Calculated properties

marcasite RuP2
functional: PBEsol
GH: 147.7 GPa
Young's modulus E in the Hill approximation: 358.4 GPa
ν_VRH: 0.213
vL (polycrystal): 8.010 km/s
polycrystalline transverse sound velocity: 4.835 km/s

smithsonite (ZnCO3) (R-3c)
functional: RPBE
remark: without LO-TO splitting
ω_max(Γ): 1363 1/cm
experimental value: highest zone-centre phonon 1408 cm⁻¹ (powder, Raman)